Bi₂OSe₂ [P4/nmm, No. 129], temperature: 600, bands: hse06, carriers: electrons, doping: 19 | strained cells' levels (r²SCAN, without spin-orbit coupling) | conduction-band deformation potential: 5.3 eV
GeSiO4 [I-4] | r2SCAN | computed band gap: 5.59 eV
Cs3RbPb2Si2 [I-4c2] | HSE06 | E_f: -0.15 eV per atom
LaHfO2N [Pnma] | r2SCAN | ρ: 8.73 g/cc | energy relative to the most stable decomposition products: 9 meV/atom | cohesive energy per atom: 7.25 eV per atom
Sc2Mg12N3 [R-3m], spin-orbit: if heavy | r2SCAN | phonon-limited resistivity along the most conductive direction at 300 K: 7.26 μΩ cm | ρ_max/ρ_min over crystal directions: 175.00 | phonon-limited resistivity at 77 K from the Ziman formula (r2SCAN, including any spin-orbit correction): 1.27 μΩ cm | phonon-limited TCR at 300 K (r2SCAN, including any SOC correction): 0.384 % per K | Drude relaxation time at 300 K (r2SCAN, with any spin-orbit correction): 21.2 fs | plasma frequency ω_p (r²SCAN, with any spin-orbit correction): 4.61 eV
lead platinum sulfide PbPtS₃ [Pnma, No. 62], temperature: 600, bands: hse06, carriers: electrons, doping: 19 | perturbation theory (r²SCAN) | high-frequency dielectric constant ε_∞ used in the AMSET calculation: 14.1
Y₆Al₂CH [Fm-3m, No. 225] | r2SCAN | bulk modulus K: 64 GPa
FeScB₂O₆ [R-3, No. 148], temperature: 300, grain: 20 | r²SCAN+U | four-phonon scattering fraction for heat-carrying modes at 300 K from the Boltzmann transport equation with r2SCAN+U: 4.0 % | Λ_50 (r2SCAN+U phonon BTE, 300 K): 34.9 nm
magnesium beryllium sulfide Mg₃BeS₄ [Pmn2₁, No. 31] | r2SCAN | cell volume per atom: 20.4 Å³/atom
lanthanum gallium nitride LaGaN₂ [Pmmn, No. 59] | r2SCAN | ρ: 7.14 g/cc | cohesive energy per atom: 5.07 eV per atom
Ra2LuTaO6 [Fm-3m] | PBE0 | computed band gap: 5.91 eV
Ca₆GeO₈ [Fm-3m, No. 225] | r2SCAN | lattice thermal conductivity along the a axis at 300 K from the Boltzmann transport equation with r2SCAN: 8.71 W/(m·K) | κ_L along b at 300 K (r2SCAN, phonon BTE): 8.71 W/(m·K) | lattice thermal conductivity along [001] at 300 K obtained by solving the BTE with r2SCAN force constants: 8.71 W/(m·K) | MFP below which phonons contribute 50% of κ_lat at 300 K (r²SCAN, BTE): 50.2 nm | direction-averaged phonon thermal conductivity of the isotopically pure crystal at 300 K from the Boltzmann transport equation with r2SCAN: 8.83 W/(m·K) | 4ph scattering rate Γ_4ph normalised by the total rate for heat-carrying modes at 300 K (BTE with r2SCAN force constants): 3.4 %
KLiMgSiS4 [I-4] | HSE06 | computed band gap: 4.40 eV
gallium tin selenide Ga₂SnSe₃ [R3m, No. 160] | an independent-particle absorption spectrum (r²SCAN+rVV10, shifted to HSE06's gap) | computed energy of the absorption threshold above the fundamental gap: 0.41 eV | birefringence Δn at 589 nm: 0.103 | refractive index n (λ = 589 nm): 3.05
Sc4Zr3O12 [P-1], (01-4) surface | r2SCAN | surface energy per unit area: 1.15 J/m^2
scandium nitride Sc₄N₃ [C2/m, No. 12] | r2SCAN | E_f: -1.88 eV per atom
niobium technetium nitride NbTcN [P4/nmm, No. 129], spin-orbit: if heavy | r2SCAN | ω_log (r2SCAN, with any SOC correction): 23.7 meV | clean-limit λ_L (r2SCAN, SOC-corrected where applicable): 46 nm | intrinsic coherence length ξ_0 (r²SCAN, SOC-corrected where applicable): 89 nm | relative width of the superconducting gap distribution on the Fermi surface in r2SCAN, with any spin-orbit coupling correction: 83 % | λ_ep⟨(ħω)²⟩ in r²SCAN, including any correction for spin–orbit coupling: 564 meV²
MgSi2B2O8 [Pnma] | HSE06 | computed direct band gap: 7.64 eV
beryllium palladium platinum telluride Be₆PdPtTe₈ [Pmm2, No. 25] | r²SCAN+rVV10 | computed band gap: 0.33 eV
RuPtAl2 [P4/mmm], spin-orbit: if heavy | the Boltzmann equation for a metal (r²SCAN, scaled by Ziman's formula, with PBEsol's spin-orbit correction) | phonon-limited resistivity at 77 K from the Ziman formula (r2SCAN, including any spin-orbit correction): 0.49 μΩ cm
KYMg2S4 [R-3m] | HSE06 | computed band gap: 3.69 eV
LiK₂SbSe₂S₂ [Fmm2, No. 42] | r²SCAN+rVV10 | E_f: -1.01 eV per atom
copper platinum oxide CuPtO₂ [Pmna, No. 53], temperature: 300, grain: 50 | Boltzmann equation in PET-OMat, on a structure that the potential relaxed and DFT didn't | average κ_L at 300 K (MLIP, BTE): 26.67 W/(m·K) | maximum directional lattice thermal conductivity κ_lat at T = 300 K (BTE with MLIP force constants): 33.83 W/(m·K) | MLIP-BTE phonon thermal conductivity at 300 K, minimised over all directions: 18.17 W/(m·K) | κ_L,max/κ_L,min at 300 K (MLIP, BTE): 1.86 | isotropic average of κ_l at 300 K in the absence of isotopic disorder (MLFF-based Boltzmann transport calculation): 27.07 W/(m·K) | avg. phonon linewidth/frequency (300 K, BTE, ML potential): 1.21 %
hafnium platinum silicide HfPtSi [F-43m, No. 216], temperature: 300 | HSE06 | phonon thermal conductivity along c at 300 K from Boltzmann transport calculations with the HSE06 hybrid functional: 28.05 W/(m·K)
cesium gallium telluride CsGa₅Te₈ [I-4m2, No. 119], (321)-oriented surface | r²SCAN+rVV10 (remark: perhaps lowered by a distortion) | surface energy per unit area: 0.45 J/m^2
Ba₂CuAu intermetallic [P6₃/mmc, No. 194] | r2SCAN | shear modulus: 7 GPa | tensile modulus: 19 GPa
VO (vanadium monoxide) [Pmmn, No. 59] | r²SCAN+U | cell volume per atom: 10.0 Å³/atom; vs experiment: VO (Fm-3m): volume = 8.74 Å³/atom (diffraction)
lead tin selenide PbSn₃Se₄ [P2₁/m, No. 11], temperature: 900, bands: hse06, doping: 19 | Boltzmann transport in two models of scattering (r²SCAN's bands fitted to HSE06's, with spin-orbit coupling) | two-signed thermopower at 900 K: 0.0 uV/K
LiLu₂CH₃ [P6₃/mmc, No. 194] | r2SCAN | cell volume per atom: 12.1 Å³/atom
Y₅SiTe₅ [C2/m, No. 12] | Eliashberg theory (on r²SCAN's linear response, with PBEsol's spin-orbit correction) | μ₀H_c(0 K): 0 mT
rubidium niobium selenide RbNbSe₃ [P2₁2₁2₁, No. 19] | r²SCAN+rVV10 | E_f: -1.09 eV per atom
BaAl₂O₄ (barium aluminate) [P-31m, No. 162] | r²SCANh | computed band gap: 5.99 eV; vs experiment: BaAl2O4 (P63): band gap = 5.8 eV (approximate)